Relaxed structures from a DFT study of Ta on Ge's site in Ge (Fd-3m)

They can include metastable forms and reference structures, such as a clean host or a free molecule. Learned potentials proposed many of the starting structures, and made any amorphous part.

A periodic cell (Ge127Ta, charge -1, atomic moments summing to 1.2 μB), relaxed in r2SCAN:
128
Lattice="11.353 -11.353 0 11.353 0 11.353 0 -11.353 11.353" pbc="T T T"
Ge 7.792 -6.381 2.121
Ge 4.972 -3.557 2.118
Ge 10.598 -9.198 2.166
Ge 2.165 -0.745 2.178
Ge 6.381 -7.809 3.549
Ge 3.547 -4.966 3.55
Ge 12.073 -13.499 3.571
Ge 9.202 -10.633 3.572
Ge 10.643 -12.061 4.963
Ge 7.785 -9.233 4.98
Ge 13.483 -9.23 4.962
Ge 4.962 -6.391 4.963
Ge 10.65 -6.38 4.97
Ge 2.123 -3.563 4.979
Ge 7.806 -3.55 4.963
Ge 4.987 -0.709 4.978
Ge 12.063 -16.32 6.391
Ge 9.225 -13.477 6.385
Ge 14.903 -13.485 6.385
Ge 6.38 -10.646 6.389
Ge 12.063 -10.646 6.388
Ge 3.544 -7.807 6.389
Ge 9.222 -7.807 6.383
Ge 6.384 -4.971 6.385
Ge 10.636 -14.904 7.802
Ge 7.8 -12.066 7.803
Ge 13.481 -12.068 7.802
Ge 4.97 -9.233 7.793
Ge 10.642 -9.228 7.8
Ge 16.322 -9.227 7.8
Ge 2.12 -6.38 7.795
Ge 7.805 -6.39 7.802
Ge 13.486 -6.388 7.798
Ge 10.649 -3.562 7.787
Ge 4.967 -3.549 7.805
Ge 7.799 -0.705 7.791
Ge 12.077 -19.146 9.216
Ge 9.223 -16.325 9.231
Ge 14.899 -16.324 9.225
Ge 6.38 -13.482 9.228
Ge 12.061 -13.488 9.225
Ge 17.743 -13.482 9.224
Ge 3.561 -10.628 9.216
Ge 9.22 -10.645 9.225
Ge 14.901 -10.648 9.224
Ge 6.384 -7.811 9.222
Ge 12.062 -7.806 9.221
Ge 9.225 -4.968 9.223
Ge 10.641 -17.749 10.641
Ge 7.799 -14.905 10.642
Ge 13.479 -14.906 10.643
Ge 4.961 -12.062 10.64
Ge 10.64 -12.068 10.639
Ge 16.321 -12.065 10.641
Ge 2.155 -9.198 10.617
Ge 7.801 -9.229 10.643
Ge 13.479 -9.227 10.639
Ge 19.162 -9.229 10.637
Ge 4.98 -6.378 10.64
Ge 10.646 -6.386 10.639
Ge 16.319 -6.386 10.641
Ge 7.797 -3.559 10.641
Ge 13.482 -3.544 10.639
Ge 10.619 -0.747 10.607
Ge 14.919 -19.142 12.041
Ge 20.562 -13.5 12.044
Ta 12.058 -22.004 12.083
Ge 9.207 -19.152 12.074
Ge 6.382 -16.323 12.069
Ge 12.062 -16.33 12.065
Ge 17.742 -16.323 12.056
Ge 3.555 -13.49 12.074
Ge 9.22 -13.487 12.066
Ge 14.902 -13.487 12.064
Ge 6.377 -10.645 12.068
Ge 12.059 -10.647 12.065
Ge 17.743 -10.647 12.063
Ge 9.222 -7.804 12.061
Ge 14.898 -7.807 12.065
Ge 12.063 -4.963 12.062
Ge 13.484 -17.752 13.476
Ge 10.643 -14.908 13.476
Ge 16.324 -14.908 13.478
Ge 7.802 -12.063 13.478
Ge 13.48 -12.069 13.48
Ge 19.165 -12.065 13.476
Ge 4.957 -9.223 13.479
Ge 10.641 -9.223 13.479
Ge 16.318 -9.231 13.476
Ge 7.807 -6.382 13.48
Ge 13.479 -6.384 13.477
Ge 10.645 -3.54 13.475
Ge 14.921 -22.013 14.926
Ge 12.052 -19.155 14.914
Ge 17.739 -19.163 14.895
Ge 9.221 -16.325 14.901
Ge 14.9 -16.33 14.895
Ge 20.584 -16.315 14.898
Ge 6.385 -13.488 14.901
Ge 12.06 -13.489 14.904
Ge 17.743 -13.482 14.896
Ge 9.223 -10.646 14.904
Ge 14.898 -10.647 14.905
Ge 12.063 -7.805 14.905
Ge 16.323 -17.743 16.315
Ge 13.484 -14.91 16.315
Ge 19.16 -14.901 16.316
Ge 10.646 -12.062 16.319
Ge 16.32 -12.069 16.317
Ge 7.806 -9.222 16.319
Ge 13.476 -9.23 16.322
Ge 10.643 -6.383 16.319
Ge 17.741 -22 17.74
Ge 14.9 -19.165 17.736
Ge 20.582 -19.162 17.744
Ge 12.06 -16.328 17.737
Ge 17.741 -16.323 17.74
Ge 9.224 -13.486 17.739
Ge 14.894 -13.483 17.741
Ge 12.061 -10.647 17.752
Ge 19.158 -17.744 19.157
Ge 16.318 -14.903 19.152
Ge 13.485 -12.066 19.165
Ge 10.642 -9.225 19.167
Ge 20.563 -22.016 20.567
Ge 17.737 -19.164 20.582
Ge 14.897 -16.32 20.58
Ge 12.048 -13.505 20.56

A periodic cell (Ge53Ta, atomic moments summing to 0.7 μB), relaxed in r2SCAN with forces of up to 0.19 eV/Å left:
54
Lattice="8.5147 -8.5147 0 8.5147 0 8.5147 0 -8.5147 8.5147" pbc="T T T"
Ge 4.936 -3.543 2.119
Ge 7.735 -6.262 2.158
Ge 2.14 -0.838 2.224
Ge 9.212 -10.736 3.627
Ge 6.396 -7.824 3.554
Ge 3.549 -4.993 3.552
Ge 7.811 -9.247 4.982
Ge 4.97 -6.409 4.967
Ge 10.622 -6.391 4.961
Ge 2.121 -3.621 5.008
Ge 7.798 -3.534 4.97
Ge 4.944 -0.717 4.96
Ge 9.201 -13.523 6.399
Ge 6.37 -10.651 6.392
Ge 12.053 -10.664 6.389
Ge 3.546 -7.823 6.371
Ge 9.226 -7.816 6.396
Ge 6.396 -4.986 6.381
Ge 7.779 -0.718 7.718
Ge 7.8 -12.065 7.794
Ge 4.952 -9.231 7.804
Ge 10.645 -9.238 7.803
Ge 2.086 -6.459 7.779
Ge 7.802 -6.403 7.803
Ge 13.465 -6.396 7.788
Ge 4.956 -3.584 7.784
Ge 10.623 -3.558 7.787
Ge 6.338 -13.451 9.2
Ge 12.038 -13.512 9.196
Ge 3.524 -10.659 9.211
Ge 14.895 -10.676 9.195
Ge 9.218 -10.65 9.227
Ge 6.377 -7.817 9.227
Ge 12.067 -7.816 9.223
Ge 9.225 -4.983 9.225
Ta 9.165 -16.38 9.352
Ge 10.642 -12.074 10.627
Ge 7.798 -9.233 10.637
Ge 13.5 -9.237 10.617
Ge 4.936 -6.412 10.629
Ge 10.645 -6.403 10.635
Ge 7.798 -3.574 10.636
Ge 12.073 -10.652 12.041
Ge 12.036 -16.339 12.073
Ge 9.212 -13.451 12.086
Ge 14.877 -13.504 12.05
Ge 6.37 -10.644 12.06
Ge 9.221 -7.816 12.06
Ge 13.478 -12.07 13.467
Ge 10.651 -9.24 13.454
Ge 7.786 -6.401 13.461
Ge 14.867 -16.33 14.874
Ge 12.05 -13.486 14.893
Ge 9.225 -10.649 14.876

A periodic cell (Ge127Ta, atomic moments summing to 0.6 μB), relaxed in r2SCAN:
128
Lattice="11.353 -11.353 0 11.353 0 11.353 0 -11.353 11.353" pbc="T T T"
Ge 7.794 -6.375 2.132
Ge 4.964 -3.558 2.133
Ge 10.589 -9.14 2.176
Ge 2.171 -0.792 2.195
Ge 12.07 -13.528 3.599
Ge 9.22 -10.645 3.571
Ge 6.387 -7.812 3.551
Ge 3.543 -4.979 3.554
Ge 10.65 -12.069 4.978
Ge 7.801 -9.226 4.981
Ge 13.47 -9.223 4.977
Ge 4.967 -6.395 4.967
Ge 10.639 -6.36 4.99
Ge 2.127 -3.587 5.002
Ge 7.797 -3.546 4.965
Ge 4.967 -0.714 4.983
Ge 12.05 -16.335 6.4
Ge 9.22 -13.486 6.388
Ge 14.898 -13.492 6.399
Ge 6.387 -10.649 6.389
Ge 12.061 -10.647 6.402
Ge 3.543 -7.811 6.384
Ge 9.226 -7.804 6.395
Ge 6.384 -4.973 6.389
Ge 10.637 -14.904 7.807
Ge 7.803 -12.068 7.805
Ge 13.482 -12.069 7.813
Ge 4.967 -9.23 7.792
Ge 10.641 -9.226 7.811
Ge 16.314 -9.22 7.803
Ge 2.123 -6.388 7.795
Ge 7.799 -6.391 7.809
Ge 13.477 -6.384 7.803
Ge 4.968 -3.558 7.81
Ge 10.64 -3.558 7.786
Ge 7.793 -0.712 7.788
Ge 12.064 -19.148 9.207
Ge 9.214 -16.319 9.224
Ge 14.892 -16.327 9.226
Ge 6.379 -13.483 9.226
Ge 12.058 -13.487 9.231
Ge 17.742 -13.485 9.225
Ge 3.555 -10.646 9.205
Ge 9.218 -10.647 9.229
Ge 14.903 -10.646 9.229
Ge 6.377 -7.814 9.226
Ge 12.063 -7.807 9.229
Ge 9.228 -4.972 9.222
Ge 10.646 -17.733 10.63
Ge 7.796 -14.902 10.643
Ge 13.48 -14.905 10.643
Ge 4.959 -12.061 10.639
Ge 10.637 -12.067 10.643
Ge 16.325 -12.065 10.64
Ge 2.124 -9.23 10.612
Ge 7.798 -9.229 10.643
Ge 13.481 -9.229 10.642
Ge 19.154 -9.228 10.634
Ge 4.963 -6.387 10.64
Ge 10.641 -6.392 10.642
Ge 16.317 -6.384 10.643
Ge 7.807 -3.556 10.638
Ge 13.468 -3.558 10.633
Ge 10.631 -0.719 10.584
Ge 9.2 -19.13 12.045
Ge 3.552 -13.507 12.05
Ta 12.046 -22.014 12.139
Ge 14.895 -19.157 12.059
Ge 6.379 -16.319 12.067
Ge 12.059 -16.322 12.067
Ge 17.739 -16.325 12.065
Ge 9.215 -13.484 12.066
Ge 14.903 -13.484 12.061
Ge 20.58 -13.49 12.058
Ge 6.375 -10.646 12.066
Ge 12.059 -10.648 12.065
Ge 17.744 -10.645 12.063
Ge 9.218 -7.81 12.064
Ge 14.901 -7.81 12.064
Ge 12.059 -4.975 12.067
Ge 13.476 -17.741 13.482
Ge 10.641 -14.898 13.476
Ge 16.324 -14.899 13.477
Ge 7.796 -12.064 13.478
Ge 13.483 -12.065 13.476
Ge 19.169 -12.059 13.476
Ge 4.952 -9.23 13.481
Ge 10.638 -9.229 13.478
Ge 16.324 -9.227 13.476
Ge 7.802 -6.392 13.482
Ge 13.479 -6.395 13.479
Ge 10.649 -3.551 13.483
Ge 14.903 -21.999 14.931
Ge 17.73 -19.163 14.9
Ge 12.053 -19.124 14.94
Ge 9.221 -16.312 14.904
Ge 14.902 -16.319 14.894
Ge 20.576 -16.323 14.898
Ge 6.377 -13.482 14.903
Ge 12.061 -13.482 14.9
Ge 17.748 -13.481 14.896
Ge 9.217 -10.648 14.901
Ge 14.903 -10.645 14.899
Ge 12.058 -7.812 14.903
Ge 16.316 -17.739 16.312
Ge 13.482 -14.901 16.312
Ge 19.158 -14.904 16.314
Ge 10.642 -12.062 16.314
Ge 16.326 -12.062 16.311
Ge 7.794 -9.231 16.315
Ge 13.478 -9.233 16.316
Ge 10.638 -6.392 16.316
Ge 17.728 -21.997 17.743
Ge 14.896 -19.154 17.739
Ge 20.566 -19.162 17.733
Ge 12.065 -16.314 17.742
Ge 17.734 -16.32 17.736
Ge 9.221 -13.483 17.734
Ge 14.904 -13.481 17.73
Ge 12.058 -10.648 17.742
Ge 19.153 -17.739 19.15
Ge 13.481 -12.072 19.148
Ge 10.638 -9.219 19.147
Ge 16.317 -14.9 19.151
Ge 20.556 -21.996 20.549
Ge 12.053 -13.506 20.55
Ge 17.735 -19.156 20.577
Ge 14.899 -16.321 20.575

A periodic cell (Ge53Ta, net moment 1 μB), relaxed in HSE06:
54
Lattice="8.5147 -8.5147 0 8.5147 0 8.5147 0 -8.5147 8.5147" pbc="T T T"
Ge 4.989 -3.565 2.124
Ge 7.75 -6.295 2.195
Ge 2.23 -0.835 2.205
Ge 9.248 -10.7 3.597
Ge 6.407 -7.825 3.578
Ge 3.576 -4.991 3.558
Ge 7.838 -9.245 4.981
Ge 4.99 -6.412 4.977
Ge 10.661 -6.405 4.983
Ge 2.15 -3.596 4.993
Ge 7.836 -3.546 4.984
Ge 4.993 -0.722 4.976
Ge 9.244 -13.515 6.39
Ge 6.405 -10.665 6.387
Ge 12.084 -10.663 6.392
Ge 3.574 -7.825 6.375
Ge 9.249 -7.825 6.41
Ge 6.418 -4.987 6.391
Ge 7.858 -0.689 7.747
Ge 7.838 -12.075 7.79
Ge 4.994 -9.233 7.792
Ge 10.671 -9.248 7.812
Ge 2.115 -6.456 7.769
Ge 7.827 -6.404 7.812
Ge 13.498 -6.415 7.795
Ge 4.993 -3.569 7.793
Ge 10.657 -3.575 7.795
Ge 6.388 -13.477 9.194
Ge 12.069 -13.514 9.192
Ge 3.588 -10.681 9.196
Ge 9.248 -10.667 9.235
Ge 14.945 -10.65 9.194
Ge 6.403 -7.824 9.236
Ge 12.093 -7.827 9.237
Ge 9.249 -4.986 9.238
Ta 9.236 -16.354 9.391
Ge 10.673 -12.091 10.632
Ge 7.827 -9.244 10.641
Ge 13.531 -9.242 10.631
Ge 4.969 -6.406 10.629
Ge 10.67 -6.408 10.643
Ge 7.829 -3.557 10.635
Ge 14.917 -13.502 12.047
Ge 12.097 -10.661 12.046
Ge 12.092 -16.334 12.093
Ge 9.256 -13.471 12.102
Ge 6.407 -10.659 12.072
Ge 9.247 -7.826 12.068
Ge 13.506 -12.082 13.464
Ge 10.679 -9.249 13.462
Ge 7.821 -6.398 13.463
Ge 14.918 -16.331 14.888
Ge 12.091 -13.496 14.904
Ge 9.259 -10.657 14.896

A periodic cell (Ge53Ta, charge -1, net moment 2 μB), relaxed in HSE06:
54
Lattice="8.5147 -8.5147 0 8.5147 0 8.5147 0 -8.5147 8.5147" pbc="T T T"
Ge 4.982 -3.522 2.108
Ge 7.784 -6.312 2.18
Ge 2.193 -0.729 2.189
Ge 9.255 -10.637 3.574
Ge 6.395 -7.772 3.566
Ge 3.572 -4.942 3.551
Ge 7.828 -9.2 4.961
Ge 4.98 -6.372 4.966
Ge 10.665 -6.36 4.96
Ge 2.14 -3.541 4.973
Ge 7.838 -3.511 4.965
Ge 4.997 -0.673 4.963
Ge 9.258 -13.454 6.39
Ge 6.411 -10.617 6.388
Ge 12.085 -10.617 6.375
Ge 3.579 -7.765 6.382
Ge 9.247 -7.779 6.39
Ge 6.411 -4.941 6.374
Ge 7.827 -12.043 7.8
Ge 4.983 -9.201 7.794
Ge 10.667 -9.203 7.8
Ge 7.823 -6.359 7.8
Ge 13.507 -6.364 7.793
Ge 2.169 -6.349 7.781
Ge 4.994 -3.519 7.779
Ge 10.665 -3.52 7.795
Ge 7.818 -0.695 7.77
Ge 6.397 -13.452 9.232
Ge 12.103 -13.44 9.186
Ge 3.569 -10.621 9.231
Ge 9.247 -10.623 9.232
Ge 14.918 -10.627 9.189
Ge 6.401 -7.782 9.228
Ge 12.088 -7.779 9.229
Ge 9.247 -4.937 9.228
Ta 9.245 -16.296 9.289
Ge 10.677 -12.047 10.63
Ge 7.827 -9.198 10.642
Ge 13.518 -9.203 10.628
Ge 4.981 -6.352 10.631
Ge 10.661 -6.364 10.643
Ge 7.824 -3.511 10.633
Ge 12.1 -16.296 12.08
Ge 14.926 -13.454 12.055
Ge 9.244 -13.44 12.079
Ge 6.404 -10.622 12.062
Ge 12.089 -10.615 12.052
Ge 9.245 -7.782 12.078
Ge 13.505 -12.036 13.47
Ge 10.676 -9.205 13.482
Ge 7.821 -6.354 13.482
Ge 14.914 -16.31 14.894
Ge 12.085 -13.456 14.9
Ge 9.237 -10.626 14.895

A periodic cell (Ge53Ta, net moment 1 μB), relaxed in DD-RSH-CAM:
54
Lattice="8.5147 -8.5147 0 8.5147 0 8.5147 0 -8.5147 8.5147" pbc="T T T"
Ge 4.988 -3.565 2.121
Ge 7.747 -6.287 2.194
Ge 2.234 -0.841 2.207
Ge 9.246 -10.702 3.598
Ge 6.41 -7.827 3.576
Ge 3.577 -4.99 3.557
Ge 7.84 -9.244 4.981
Ge 4.991 -6.412 4.976
Ge 10.659 -6.406 4.984
Ge 2.15 -3.599 4.994
Ge 7.837 -3.543 4.985
Ge 4.993 -0.721 4.975
Ge 9.243 -13.518 6.393
Ge 6.405 -10.664 6.386
Ge 12.084 -10.662 6.391
Ge 3.572 -7.825 6.376
Ge 9.249 -7.826 6.412
Ge 6.418 -4.987 6.389
Ge 7.868 -0.677 7.749
Ge 7.84 -12.073 7.788
Ge 4.996 -9.232 7.791
Ge 10.671 -9.248 7.813
Ge 2.102 -6.471 7.775
Ge 7.826 -6.404 7.813
Ge 13.496 -6.416 7.795
Ge 4.993 -3.569 7.792
Ge 10.655 -3.578 7.794
Ge 6.386 -13.474 9.187
Ge 12.064 -13.519 9.186
Ge 3.589 -10.682 9.19
Ge 9.248 -10.667 9.236
Ge 14.951 -10.646 9.189
Ge 6.403 -7.824 9.237
Ge 12.093 -7.829 9.238
Ge 9.248 -4.986 9.239
Ta 9.234 -16.357 9.414
Ge 10.675 -12.093 10.63
Ge 7.828 -9.244 10.642
Ge 13.534 -9.243 10.629
Ge 4.966 -6.405 10.627
Ge 10.669 -6.409 10.644
Ge 7.827 -3.556 10.634
Ge 14.916 -13.502 12.044
Ge 12.098 -10.661 12.044
Ge 12.09 -16.331 12.092
Ge 9.259 -13.47 12.104
Ge 6.407 -10.66 12.071
Ge 9.247 -7.826 12.07
Ge 13.506 -12.082 13.464
Ge 10.68 -9.25 13.461
Ge 7.821 -6.396 13.462
Ge 14.918 -16.328 14.888
Ge 12.091 -13.496 14.903
Ge 9.261 -10.655 14.898

A periodic cell (Ge53Ta, charge -1, net moment 2 μB), relaxed in DD-RSH-CAM:
54
Lattice="8.5147 -8.5147 0 8.5147 0 8.5147 0 -8.5147 8.5147" pbc="T T T"
Ge 4.986 -3.523 2.095
Ge 7.784 -6.313 2.177
Ge 2.192 -0.73 2.182
Ge 9.251 -10.633 3.57
Ge 6.398 -7.773 3.565
Ge 3.574 -4.936 3.551
Ge 7.828 -9.198 4.962
Ge 4.978 -6.376 4.966
Ge 10.666 -6.362 4.963
Ge 2.135 -3.539 4.974
Ge 7.846 -3.509 4.965
Ge 5 -0.666 4.965
Ge 9.261 -13.46 6.396
Ge 6.409 -10.616 6.389
Ge 12.084 -10.614 6.376
Ge 3.571 -7.761 6.39
Ge 9.247 -7.78 6.393
Ge 6.413 -4.943 6.374
Ge 7.829 -12.041 7.793
Ge 4.984 -9.194 7.793
Ge 10.667 -9.202 7.803
Ge 2.155 -6.362 7.79
Ge 7.825 -6.359 7.803
Ge 13.505 -6.365 7.793
Ge 4.992 -3.52 7.78
Ge 10.662 -3.523 7.795
Ge 7.828 -0.685 7.778
Ge 6.404 -13.456 9.221
Ge 12.092 -13.448 9.178
Ge 3.567 -10.618 9.222
Ge 9.246 -10.625 9.231
Ge 14.921 -10.621 9.179
Ge 6.402 -7.78 9.232
Ge 12.091 -7.781 9.23
Ge 9.246 -4.937 9.233
Ta 9.242 -16.301 9.302
Ge 10.678 -12.05 10.627
Ge 7.828 -9.199 10.643
Ge 13.522 -9.205 10.627
Ge 4.975 -6.35 10.626
Ge 10.665 -6.364 10.642
Ge 7.82 -3.506 10.627
Ge 12.095 -16.296 12.077
Ge 14.928 -13.458 12.053
Ge 9.248 -13.446 12.078
Ge 6.401 -10.625 12.064
Ge 12.087 -10.613 12.053
Ge 9.246 -7.78 12.079
Ge 13.506 -12.037 13.467
Ge 10.674 -9.202 13.483
Ge 7.823 -6.355 13.486
Ge 14.921 -16.307 14.905
Ge 12.086 -13.456 14.901
Ge 9.239 -10.619 14.904

A periodic cell (Ge53Ta, charge +1), relaxed in HSE06:
54
Lattice="8.5147 -8.5147 0 8.5147 0 8.5147 0 -8.5147 8.5147" pbc="T T T"
Ge 4.974 -3.543 2.12
Ge 7.705 -6.277 2.196
Ge 2.245 -0.807 2.186
Ge 3.545 -4.963 3.534
Ge 9.202 -10.656 3.562
Ge 6.348 -7.813 3.572
Ge 7.807 -9.208 4.965
Ge 4.948 -6.369 4.973
Ge 10.644 -6.387 4.963
Ge 2.139 -3.548 4.961
Ge 7.81 -3.527 4.956
Ge 4.988 -0.699 4.955
Ge 9.205 -13.461 6.361
Ge 6.382 -10.64 6.366
Ge 12.061 -10.617 6.367
Ge 3.546 -7.811 6.373
Ge 9.227 -7.796 6.388
Ge 6.402 -4.962 6.37
Ge 4.974 -3.532 7.749
Ge 7.847 -0.672 7.733
Ge 7.814 -12.036 7.782
Ge 4.985 -9.207 7.779
Ge 10.646 -9.215 7.79
Ge 2.086 -6.402 7.764
Ge 7.808 -6.377 7.789
Ge 13.468 -6.39 7.778
Ge 10.64 -3.561 7.779
Ge 6.361 -13.451 9.164
Ge 12.071 -13.467 9.182
Ge 3.585 -10.671 9.162
Ge 9.228 -10.63 9.217
Ge 14.91 -10.626 9.183
Ge 6.394 -7.796 9.214
Ge 12.061 -7.797 9.218
Ge 9.224 -4.961 9.215
Ta 9.216 -16.328 9.38
Ge 10.655 -12.052 10.605
Ge 7.811 -9.211 10.623
Ge 13.487 -9.219 10.609
Ge 4.974 -6.367 10.603
Ge 10.641 -6.379 10.623
Ge 7.805 -3.532 10.605
Ge 14.902 -13.463 12.033
Ge 6.398 -10.63 12.047
Ge 12.07 -10.636 12.037
Ge 9.229 -7.797 12.05
Ge 12.1 -16.282 12.07
Ge 9.261 -13.448 12.072
Ge 13.483 -12.055 13.449
Ge 10.654 -9.216 13.446
Ge 7.808 -6.368 13.439
Ge 14.904 -16.285 14.87
Ge 12.071 -13.474 14.879
Ge 9.26 -10.645 14.872

A periodic cell (Ge53Ta, atomic moments summing to 0.7 μB), relaxed in HSE06:
54
Lattice="8.5147 -8.5147 0 8.5147 0 8.5147 0 -8.5147 8.5147" pbc="T T T"
Ge 4.99 -3.565 2.123
Ge 7.758 -6.302 2.191
Ge 2.225 -0.833 2.203
Ge 9.251 -10.702 3.597
Ge 6.409 -7.826 3.577
Ge 3.577 -4.99 3.557
Ge 7.839 -9.246 4.979
Ge 4.99 -6.413 4.977
Ge 10.662 -6.405 4.984
Ge 2.15 -3.6 4.994
Ge 7.836 -3.546 4.983
Ge 4.992 -0.721 4.977
Ge 9.243 -13.515 6.392
Ge 6.404 -10.664 6.387
Ge 12.084 -10.664 6.392
Ge 3.572 -7.825 6.375
Ge 9.249 -7.825 6.409
Ge 6.417 -4.987 6.39
Ge 7.859 -0.689 7.747
Ge 7.837 -12.075 7.791
Ge 4.993 -9.233 7.792
Ge 10.671 -9.247 7.811
Ge 2.115 -6.456 7.773
Ge 7.826 -6.404 7.812
Ge 13.498 -6.413 7.796
Ge 4.994 -3.569 7.794
Ge 10.657 -3.574 7.795
Ge 6.391 -13.48 9.197
Ge 12.07 -13.512 9.194
Ge 3.587 -10.68 9.197
Ge 9.247 -10.666 9.234
Ge 14.945 -10.649 9.195
Ge 6.403 -7.825 9.235
Ge 12.093 -7.827 9.236
Ge 9.248 -4.984 9.237
Ta 9.238 -16.356 9.384
Ge 10.672 -12.09 10.633
Ge 7.827 -9.244 10.64
Ge 13.529 -9.241 10.632
Ge 4.97 -6.406 10.63
Ge 10.67 -6.407 10.642
Ge 7.828 -3.557 10.636
Ge 14.918 -13.502 12.047
Ge 12.095 -10.66 12.047
Ge 12.091 -16.335 12.091
Ge 9.256 -13.473 12.102
Ge 6.407 -10.658 12.072
Ge 9.247 -7.824 12.067
Ge 13.506 -12.082 13.464
Ge 10.677 -9.248 13.462
Ge 7.821 -6.398 13.465
Ge 14.918 -16.331 14.889
Ge 12.092 -13.495 14.904
Ge 9.258 -10.657 14.895

A periodic cell (Ge53Ta, charge -1, atomic moments summing to 1.3 μB), relaxed in HSE06 with forces of up to 0.10 eV/Å left:
54
Lattice="8.5147 -8.5147 0 8.5147 0 8.5147 0 -8.5147 8.5147" pbc="T T T"
Ge 4.987 -3.525 2.099
Ge 7.791 -6.318 2.172
Ge 2.186 -0.723 2.177
Ge 9.255 -10.632 3.568
Ge 6.399 -7.768 3.564
Ge 3.573 -4.938 3.552
Ge 7.826 -9.2 4.96
Ge 4.979 -6.375 4.967
Ge 10.665 -6.362 4.961
Ge 2.136 -3.537 4.973
Ge 7.845 -3.51 4.966
Ge 4.999 -0.666 4.967
Ge 9.264 -13.459 6.393
Ge 6.408 -10.617 6.388
Ge 12.085 -10.615 6.378
Ge 3.573 -7.761 6.388
Ge 9.246 -7.781 6.39
Ge 6.412 -4.942 6.376
Ge 7.828 -12.043 7.793
Ge 4.983 -9.197 7.794
Ge 10.665 -9.202 7.802
Ge 2.161 -6.355 7.787
Ge 7.826 -6.36 7.802
Ge 13.505 -6.365 7.794
Ge 4.993 -3.52 7.785
Ge 10.664 -3.521 7.796
Ge 7.826 -0.688 7.779
Ge 6.405 -13.457 9.225
Ge 12.095 -13.445 9.182
Ge 3.568 -10.619 9.229
Ge 9.244 -10.625 9.23
Ge 14.92 -10.621 9.183
Ge 6.402 -7.781 9.23
Ge 12.09 -7.782 9.23
Ge 9.246 -4.937 9.231
Ta 9.245 -16.298 9.287
Ge 10.676 -12.047 10.629
Ge 7.826 -9.2 10.642
Ge 13.522 -9.203 10.629
Ge 4.976 -6.352 10.628
Ge 10.665 -6.363 10.641
Ge 7.821 -3.508 10.63
Ge 12.095 -16.3 12.076
Ge 14.927 -13.459 12.055
Ge 9.244 -13.446 12.077
Ge 6.4 -10.624 12.066
Ge 12.087 -10.612 12.054
Ge 9.245 -7.78 12.076
Ge 13.505 -12.038 13.467
Ge 10.673 -9.202 13.483
Ge 7.823 -6.356 13.486
Ge 14.921 -16.309 14.905
Ge 12.084 -13.457 14.901
Ge 9.237 -10.62 14.903

A periodic cell (Ge53Ta, charge +1), relaxed in DD-RSH-CAM:
54
Lattice="8.5147 -8.5147 0 8.5147 0 8.5147 0 -8.5147 8.5147" pbc="T T T"
Ge 4.974 -3.542 2.121
Ge 7.707 -6.279 2.194
Ge 2.242 -0.804 2.184
Ge 3.545 -4.964 3.535
Ge 9.203 -10.656 3.562
Ge 6.349 -7.813 3.572
Ge 7.807 -9.208 4.965
Ge 4.948 -6.37 4.972
Ge 10.644 -6.387 4.963
Ge 2.139 -3.549 4.96
Ge 7.81 -3.526 4.956
Ge 4.989 -0.699 4.954
Ge 9.204 -13.46 6.361
Ge 6.382 -10.64 6.366
Ge 12.061 -10.617 6.367
Ge 3.548 -7.812 6.372
Ge 9.227 -7.796 6.388
Ge 6.402 -4.962 6.371
Ge 4.973 -3.532 7.748
Ge 7.848 -0.672 7.733
Ge 7.813 -12.037 7.782
Ge 4.985 -9.208 7.779
Ge 10.646 -9.214 7.789
Ge 2.085 -6.403 7.762
Ge 7.808 -6.377 7.788
Ge 13.469 -6.39 7.777
Ge 10.641 -3.561 7.778
Ge 6.361 -13.451 9.166
Ge 12.071 -13.466 9.185
Ge 3.584 -10.67 9.164
Ge 9.227 -10.63 9.216
Ge 14.909 -10.627 9.186
Ge 6.393 -7.796 9.214
Ge 12.061 -7.797 9.217
Ge 9.225 -4.961 9.215
Ta 9.216 -16.328 9.377
Ge 10.654 -12.051 10.606
Ge 7.811 -9.211 10.622
Ge 13.486 -9.218 10.609
Ge 4.976 -6.367 10.604
Ge 10.641 -6.379 10.622
Ge 7.806 -3.533 10.606
Ge 14.903 -13.463 12.034
Ge 6.398 -10.63 12.048
Ge 12.07 -10.636 12.038
Ge 9.229 -7.797 12.05
Ge 12.099 -16.282 12.07
Ge 9.261 -13.449 12.073
Ge 13.483 -12.055 13.448
Ge 10.653 -9.216 13.445
Ge 7.808 -6.368 13.439
Ge 14.904 -16.284 14.87
Ge 12.071 -13.474 14.879
Ge 9.26 -10.645 14.872

A periodic cell (Ge53Ta, atomic moments summing to 0.7 μB), relaxed in DD-RSH-CAM:
54
Lattice="8.5147 -8.5147 0 8.5147 0 8.5147 0 -8.5147 8.5147" pbc="T T T"
Ge 4.99 -3.565 2.123
Ge 7.759 -6.303 2.189
Ge 2.225 -0.831 2.201
Ge 9.251 -10.7 3.596
Ge 6.409 -7.826 3.577
Ge 3.577 -4.99 3.558
Ge 7.839 -9.246 4.98
Ge 4.99 -6.414 4.976
Ge 10.662 -6.404 4.983
Ge 2.148 -3.599 4.993
Ge 7.837 -3.546 4.982
Ge 4.992 -0.721 4.976
Ge 9.244 -13.514 6.392
Ge 6.404 -10.664 6.387
Ge 12.083 -10.663 6.392
Ge 3.572 -7.825 6.377
Ge 9.249 -7.825 6.409
Ge 6.417 -4.987 6.39
Ge 7.861 -0.688 7.746
Ge 7.836 -12.075 7.79
Ge 4.993 -9.234 7.792
Ge 10.671 -9.247 7.811
Ge 2.113 -6.458 7.771
Ge 7.826 -6.404 7.812
Ge 13.498 -6.413 7.796
Ge 4.994 -3.569 7.792
Ge 10.658 -3.574 7.795
Ge 6.391 -13.48 9.198
Ge 12.07 -13.512 9.196
Ge 3.587 -10.68 9.198
Ge 9.247 -10.666 9.234
Ge 14.944 -10.65 9.197
Ge 6.403 -7.825 9.235
Ge 12.093 -7.826 9.236
Ge 9.249 -4.984 9.237
Ta 9.237 -16.357 9.385
Ge 10.671 -12.089 10.633
Ge 7.827 -9.244 10.64
Ge 13.529 -9.241 10.632
Ge 4.97 -6.406 10.631
Ge 10.67 -6.406 10.642
Ge 7.829 -3.558 10.636
Ge 14.918 -13.502 12.049
Ge 12.095 -10.66 12.048
Ge 12.091 -16.334 12.092
Ge 9.256 -13.474 12.102
Ge 6.407 -10.658 12.073
Ge 9.247 -7.824 12.067
Ge 13.506 -12.082 13.463
Ge 10.677 -9.248 13.462
Ge 7.822 -6.398 13.465
Ge 14.917 -16.33 14.89
Ge 12.092 -13.495 14.905
Ge 9.258 -10.658 14.895
